First-principles data

When substitutional potassium on the rubidium site in rubidium copper sulfide (RbCu4S3) (space group P4/mmm, #123) (1 out of 4) is calculated with PBE, the lattice constant a is 3.929 Å, the lattice constant c is 9.512 Å, the mean distance from the doped site to its 20 nearest neighbours is 3.692 Å and the change in volume per atom is -0.864 %.

We ran PBE on Re (space group Cmcm, #63) and found that its lattice constant a is 2.773 Å, its lattice constant b is 4.806 Å, its lattice constant c is 4.481 Å, its density is 20.71 g/cm³, its mean distance to the nearest neighbour is 2.754 Å and its mean distance from Re to its 12 nearest neighbours is 2.764 Å. Experiment gives Re (hcp, P63/mmc) a density of 21 g/cm³ (293 K).

When As substituting for Se (site 3 of 3) in W2SSe3 (space group P3m1) (8.33% As) is calculated with rev-vdW-DF2, the lattice constant a is 3.273 Å, the lattice constant c is 12.80 Å, the mean distance from the doped site to its 3 nearest neighbours is 2.546 Å and the change in volume per atom is -0.596 %.

We ran PBEsol on In3GaAsSb3 (space group Pmm2) and found that its lattice constant a is 4.463 Å, its lattice constant b is 4.468 Å and its lattice constant c is 12.63 Å.

We ran r2SCAN on ordered Sn0.125Si0.375Ge0.5 (space group P-43m, #215) and found that its lattice constant a is 5.684 Å.

When Si substituting for Ga (next to 1 As and 3 Sb) in Ga3Al3As5Sb (space group P3m1) (8.33% Si) is calculated with r2SCAN, the lattice constant a is 4.074 Å, the lattice constant c is 19.90 Å, the mean distance from the doped site to its 4 nearest neighbours is 2.517 Å and the change in volume per atom is 0.233 %.

We ran r2SCAN on cobalt nickel silicide (CoNiSi2) (space group Pmc21, #26) and found that its lattice constant a is 3.158 Å, its lattice constant b is 5.749 Å and its lattice constant c is 5.149 Å.

We ran r2SCAN on substitutional oxygen on the nitrogen site (site 2 of 4) in Ge2SiN4 (space group P21/m, #11) (12.5% O doping) and found that its lattice constant a is 7.915 Å, its lattice constant b is 3.048 Å, its lattice constant c is 7.985 Å, its mean distance from the doped site to its 3 nearest neighbours is 1.907 Å and its change in volume per atom is 3.195 %.

We ran r2SCAN+D3(BJ) on tantalum molybdenum sulfide (TaMo3S8) (space group P-6m2, #187) and found that its lattice constant a is 3.210 Å and its lattice constant c is 24.56 Å.

When ZrSeS2 (space group Pm, #6) is calculated with r2SCAN+D3(BJ), the lattice constant a is 5.245 Å, the lattice constant b is 3.678 Å, the lattice constant c is 9.255 Å, the density is 4.397 g/cm³, the mean distance to the nearest neighbour is 2.389 Å and the β of the conventional cell is 97.67 °.

We ran PBE on intermetallic AgAl (space group P-6m2, #187) and found that its lattice constant a is 2.965 Å, its lattice constant c is 4.441 Å, its density is 6.623 g/cm³, its mean distance to the nearest neighbour is 2.804 Å and its shortest distance between two atoms is 2.804 Å.

We ran r2SCAN on C11b Cr2Al and found that its lattice constant a is 2.920 Å, its lattice constant c is 8.642 Å, its density is 5.903 g/cm³, its mean distance to the nearest neighbour is 2.436 Å and its shortest distance between two atoms is 2.347 Å. As measured, it has a = 3.004, c = 8.637 Å (tetragonal) and a density of 5.633 g/cm³ (X-ray).

When substitutional titanium on the indium site in indium antimonide (InSb) (space group Cmc21, #36) (doped with 6.25% titanium and biaxially strained by +3.6% in the (11-20) plane) is calculated with PBE, the lattice constant a is 4.564 Å, the lattice constant b is 8.365 Å, the lattice constant c is 7.946 Å, the mean distance from the doped site to its 4 nearest neighbours is 2.772 Å and the change in volume per atom is -0.650 %.

When lanthanum iron silicide (LaFeSi) (space group P4/nmm, #129) is calculated with PBE, the lattice constant a is 4.091 Å and the lattice constant c is 7.218 Å. Measurements on it find a = 4.11, c = 7.16 Å (tetragonal layered 111-type, powder X-ray diffraction).

We ran PBE on ordered YTa0.5Nb0.5O4 (space group P2, #3) and found that its lattice constant a is 5.143 Å, its lattice constant b is 5.508 Å and its lattice constant c is 5.336 Å.

When indium gallium aluminum phosphide (In4GaAlP6) (space group P1, #1) is calculated with PBEsol, the lattice constant a is 4.049 Å, the lattice constant b is 8.098 Å and the lattice constant c is 9.087 Å.